First-principles data

Within r²SCAN, the (101̄1) face of trigonal SrZn₂N₂ [P3̄m1] (outermost layer Zn, subsurface N, from the bulk band edges) is found to have an ionization potential (IP) of 3.04 eV. The (010) surface of Sb2Te2S [Pnma] (ending in Sb2Te2S over Sb2Te2S, from the bulk band edges) was studied in HSE, where its ionization potential (IP) equals 4.69 eV. The (001) face of tetragonal BaSrTi₂O₆ [P4/mmm] (outermost layer BaO, subsurface TiO₂, from the bulk band edges) was studied in r²SCAN, where its ionization potential (IP) equals 2.98 eV. The (010) face of triclinic Na₂H₄Te₂O₇ [P1̄] (outermost layer H, subsurface H, O, HO and H, from the bulk band edges) was studied in r²SCAN, where its ionization potential (IP) equals 5.25 eV. The (111) face of tetragonal FeAl₃ [P4₂/mnm] (outermost layer 2 Al, subsurface Fe, from the bulk band edges) was studied in r²SCAN, where its ionization potential (IP) equals 4.50 eV. The (001) face of tetragonal DyBi₂O₄Br [P4/mmm] (outermost layer half a plane of Br, subsurface Bi, from the bulk band edges) was studied in HSE (remark: 4f levels left out), where its ionization potential (IP) equals 7.37 eV. Within HSE, the (100) surface of YScN2 [P4/mmm] (ending in half a plane of YN over ScN, from the bulk band edges) is found to have an ionization potential (IP) of 3.17 eV. The (101̄4) face of rhombohedral ordered CaSe₀.₅S₀.₅ [R3̄m] (outermost layer Ca₂SeS, subsurface Ca₂SeS, from the bulk band edges) was studied in HSE, where its ionization potential (IP) equals 5.21 eV. The (100) surface of BaSrSi [Pnma] (ending in Ba over Sr, from the bulk band edges) was studied in HSE (remark: The ionisation energy lies outside the usual range, so it may be wrong), where its ionization potential (IP) equals 1.88 eV. The (001) surface of Gd5Y11O24 [P1] (ending in Y3O4 over GdO2, from the bulk band edges) was studied in r²SCAN, where its ionization potential (IP) equals 4.91 eV. The (102̄) face of monoclinic La₂SiO₅ (outermost layer O, subsurface O and O, from the bulk band edges) was studied in r²SCAN, where its ionization potential (IP) equals 6.65 eV. Within HSE, the (10-11) surface of Ca4NiO6 [R-3c] (ending in O over 2 Ca, from the bulk band edges) is found to have an ionization potential (IP) of 4.87 eV. Within HSE, the (0001) face of rhombohedral TlErS₂ [R3̄m] (outermost layer half a plane of Tl, subsurface S, from the bulk band edges) (remark: 4f levels left out) is found to have an ionization potential (IP) of 4.09 eV. The (110) face of tetragonal MgCd₂ZnTe₄ [I4̄] (outermost layer Te, subsurface MgCd, from the bulk band edges) was studied in HSE, where its ionization potential (IP) equals 5.84 eV. Within HSE, the (100) surface of La2W2O9 [P-1] (ending in O over La, from the bulk band edges) is found to have an ionization potential (IP) of 7.38 eV. The (011̄8) face of CuPt-ordered In₀.₅Ga₀.₅P [R3m] (outermost layer P, subsurface InGaP, from the bulk band edges) was studied in HSE, where its ionization potential (IP) equals 5.60 eV. The (010) face of monoclinic KAu(SO₄)₂ [C2/c] (outermost layer 2 O, subsurface 2 O and 2 O, from the bulk band edges) was studied in r²SCAN, where its ionization potential (IP) equals 7.91 eV. The (11-1) surface of Ag2CdSnTe3S [Cm] (ending in Ag over Te, from the bulk band edges) was studied in HSE, where its ionization potential (IP) equals 5.77 eV. Within r²SCAN+rVV10, the (001) surface of CsOH·3H2O [P21/c] (ending in H over H, from the bulk band edges) is found to have an ionization potential (IP) of 5.64 eV. The (111) face of orthorhombic BaBi₂O₆ [Fddd] (outermost layer O, subsurface O, Ba and O, from the bulk band edges) was studied in HSE, where its ionization potential (IP) equals 8.01 eV. Within r²SCAN, the (0001) face of rhombohedral Y₆WO₁₂ [R3̄] (outermost layer 3 O, subsurface 3 O and 3 Y, from the bulk band edges) is found to have an ionization potential (IP) of 6.33 eV. Within r²SCAN+rVV10, the (010) face of orthorhombic Ba₂ScInS₅ [Cmc2₁] (outermost layer S, subsurface InS, from the bulk band edges) is found to have an ionization potential (IP) of 6.22 eV. The (103) surface of Ti2O3 [Immm] (ending in TiO over O, from the bulk band edges) was studied in r²SCAN+U, where its ionization potential (IP) equals 3.00 eV. The (112̄0) face of trigonal ordered ZnSe₀.₅S₀.₅ [P3m1] (outermost layer Zn₂SeS, subsurface Zn₂SeS, from the bulk band edges) was studied in r²SCAN, where its ionization potential (IP) equals 5.92 eV. Within HSE, the (10-1) surface of Sr2SnGeTe4 [P2/m] (ending in Te over SrSn, from the bulk band edges) is found to have an ionization potential (IP) of 4.22 eV. The (100) face of monoclinic HfVF₆ [C2/m] (outermost layer half a plane of F, subsurface 2 F and HfV, from the bulk band edges) was studied in HSE, where its ionization potential (IP) equals 5.97 eV. Within r²SCAN, the (110) face of cubic Yb₂Ge₂O₇ [Fd3̄m] (outermost layer half a plane of YbGe, subsurface 2 O, from the bulk band edges) is found to have an ionization potential (IP) of 5.59 eV. Within HSE, the (001) surface of monoclinic CsSnCl3 [P21/c] (ending in Cl over Sn, from the bulk band edges) is found to have an ionization potential (IP) of 6.53 eV. Measurements on CsSnCl3 (Pm-3m) find an ionisation energy of 6.44 eV (film, UPS aligned with DFT DOS). Within HSE, the (010) face of monoclinic AgInTeSe [Cc] (outermost layer Ag, subsurface InTeSe, from the bulk band edges) is found to have an ionization potential (IP) of 5.65 eV. The (010) face of monoclinic Ca₄Hf₄O₁₁ [Pm] (outermost layer half a plane of Ca₂O, subsurface 2 O, from the bulk band edges) was studied in r²SCAN, where its ionization potential (IP) equals 3.18 eV. The (110) surface of BaCaGa4O8 [Imm2] (ending in O over GaO, from the bulk band edges) was studied in HSE, where its ionization potential (IP) equals 8.01 eV. Within HSE, the (011) face of orthorhombic BaSnS₃ [Pnma] (outermost layer Ba, subsurface S, from the bulk band edges) is found to have an ionization potential (IP) of 5.58 eV.